DFT results

crystal & space group & case & observed & functional & remark & result \\
\hline
CrTiNbN3 & P-3m1 & +1.2% uniaxial strain along [0001] & - & rSCAN & - & density of states within about 0.4 eV of the Fermi energy 0.399 states/eV per atom; spin polarization near the Fermi level 0.40 %; largest local magnetic moment (spin contribution) 2.565 μB \\
MgSn$_{3}$O$_{4}$ & P4mm & - & - & vdW-DF-cx & - & conduction-band effective mass 0.49 m_0 \\
MoS3 & - & sheet, +1% biaxial strain in its plane & - & GGA-PBEsol & - & average nearest-neighbour interatomic distance 2.191 Å; thickness excluding van der Waals radii 6.101 Å; distance from sulfur to the closest atom in its first coordination shell 2.096 Å; first-shell S bond distance (max.) 2.467 Å \\
Ba$_{2}$SrTi$_{3}$O$_{9}$ & Pmm2 & under uniaxial strain of +1% in the [100] direction & - & GGA-PBE & - & V/N 13 Å3/atom \\
spinel CdCr2S4 & Fd-3m & - & a = 10.21 Å (spinel), density 4.26 g/cm³ (spinel, X-ray) & GGA-PBEsol & - & a 10.15 Å; volumetric mass density 4.378 g/cm^3; average nearest-neighbour interatomic distance 2.400 Å \\
ilmenite ZnSnO$_{3}$ & - & - & - & WC & doubtful: it includes the strain energy of another functional's geometry & total energy with respect to the R32 structure -4.70 meV atom⁻¹ \\
LaPt$_{2}$GeSi & Pmm2 & (100) biaxial strain, ε = +3% & - & BLYP & - & density of states within about 0.2 eV of the Fermi energy 0.560 states/eV per atom \\
Pb2GeSiO8 & Cmm2 & - & - & GGA-PBE & - & formation energy -1.3 eV atom⁻¹ \\
InGa2Al3Sb6 & Pm & - & - & MACE-MPA-0 (machine-learned potential) & - & V/N 31 Å3/atom \\
B2 LuAu & Pm-3m & -1% biaxial strain in the (111) plane & - & revPBE+D3(BJ)+SOC & - & density of states within about 0.2 eV of the Fermi energy 0.492 states/eV per atom; average band velocity magnitude at E$_{F}$ 6.795 10⁵ m/s \\
ordered CdS$_{0.6}$Se$_{0.4}$ & R3m & at 8 GPa & - & Stillinger-Weber (force field) & - & V/N 23 Å3/atom \\
VTaN2 & P-3m1 & - & - & MACE-MPA-0 (machine-learned potential) & - & formation energy -0.9 eV atom⁻¹ \\
Co$_{2}$AgTi & P-6m2 & - & - & WC & - & magnetic moment 0.2 μB/atom \\
Sr2ZrTiO6 & Amm2 & - & - & GGA-PBE & doubtful & orientationally averaged effective hole mass (harmonic average) 1.376 m_0 \\
ordered HgS$_{0.8}$Se$_{0.2}$ & Cm & - & - & MACE-MPA-0 (machine-learned potential) & without LO-TO splitting & ω$_{max}$(Γ) 255 cm-1 \\
Mg$_{2}$SnSe$_{3}$ & Immm & - & - & GGA-PBEsol & without LO-TO splitting & ω$_{max}$(Γ) 237 cm-1 \\
Ca$_{2}$NH & P-3m1 & - & - & SevenNet-0+D3(BJ) (machine-learned potential) & - & bulk elastic modulus 53 GPa \\
NbGe2 & I4/mmm & - & NbGe2 (hexagonal, P6222): formation enthalpy -87.1 kJ/mol (298 K, derived from disproportionation temperature and thermodynamic data) & r²SCAN & - & formation energy -0.2 eV atom⁻¹ \\
NaCl-type CsBr & - & - & CsBr (Pm-3m): band gap 7.3 eV & GW (G0W0 from PBE) & - & computed lowest direct band-gap energy E$_{dir}$ 6.710 eV \\
ordered Sn$_{0.5}$Si$_{0.5}$O$_{2}$ & I4$_{1}$md & under uniaxial strain of +0.5% in the [001] direction & - & MACE-MPA-0 (machine-learned potential) & - & V/N 10 Å3/atom \\
FeCl$_{2}$ & C2/m & under uniaxial strain of +0.5% in the [010] direction & unstrained FeCl2 (lawrencite, R-3m): density 3.16 g/cm³ (specific gravity) & rev-vdW-DF2 & not the ground state & a 6.206 Å; b-axis lattice constant 3.460 Å; lattice parameter c 6.123 Å; volumetric mass density 3.402 g/cm^3; average nearest-neighbour interatomic distance 2.452 Å; distance from chlorine to the closest atom in its first coordination shell 2.452 Å \\
In$_{3}$Te$_{2}$S & I4/mmm & at 1.5 GPa & - & MACE-MPA-0 (machine-learned potential) & - & V/N 28 Å3/atom \\
ordered Ge$_{0.5}$Si$_{0.5}$O$_{2}$ & Cmmm & under uniaxial strain of +2% in the [100] direction & - & HSE06@PBE & - & computed lowest direct band-gap energy E$_{dir}$ 4.935 eV \\
MoB2 & P63/mmc & - & MoB2 (phase not stated): Young's modulus 569 GPa & PET-OMat-S (machine-learned potential) & - & polycrystalline shear modulus in the Voigt-Reuss-Hill approximation 216.3 GPa; VRH Young's modulus 525.8 GPa; second-order elastic constant C$_{11}$ 583.1 GPa; second-order elastic constant C$_{12}$ 139.9 GPa; second-order elastic constant C$_{13}$ 176.6 GPa; second-order elastic constant C$_{33}$ 627.9 GPa \\